In experiments on InN (P63mc), the volume is 15.39 Å³/atom (diffraction). With PBE+D3, we obtain for InN (F-43m) an atomic volume of 15.7 Å³ per atom.
With PBE+D3(BJ), we obtain for NbSeTe (P-3m1) a minimum optical phonon frequency ω_min at the Γ point (imaginary modes negative) of 23.27 cm⁻¹.
Calculations on a two-dimensional (2D) nanosheet of WSSe with GLLB-SC yield an electron band mass of 0.38 m_0.
Calculations on LiZnF3 (Pm-3m) with DFT (LDA) yield an atomic volume of 8.6 Å³ per atom.
With PW91, we obtain for AuSn (P63/mmc) (same cell size and shape as PtSn) a density of states within about 0.2 eV of the Fermi energy of 0.308 states/eV per atom and a mean Fermi velocity ⟨v_F⟩ of 11.61 10⁵ m/s.
With MACE-MPA-0 (machine-learned potential), we obtain for ScCrH2 (Pmmm) (-1% uniaxial strain along [001]) (remark: without LO-TO splitting) a highest-frequency Γ mode without LO–TO splitting of 1364 cm⁻¹.
Measurements on In0.5Ga0.5P (alloy, F-43m) find a band gap of 1.9 eV (298 K, direct, random alloy (disordered Ga/In)). Calculations on ordered In0.5Ga0.5P (P3m1) with DFT-PBE yield a calculated minimum direct band gap of 0.718 eV.
With PET-OMAD-S (machine-learned potential), we obtain for BeZn3S3Se (R3m) an E_form of -0.81 eV/atom.
With DFT-PBE, we obtain for Ta2CN (Imm2) an atomic volume of 11.2 Å³ per atom.
With PET-OMat-S+D3(BJ) (machine-learned potential), we obtain for AlB5N3Sb3 (C2) an E_form of 0.19 eV/atom.
Calculations on Ge3Hf3N8 (Pm) with DFT-PBE yield a calculated minimum direct band gap of 1.248 eV.
Calculations on InBSb2 (P-4m2) (+1.5% uniaxial strain along [001]) with DFT-PBEsol yield an atomic volume of 25.5 Å³ per atom.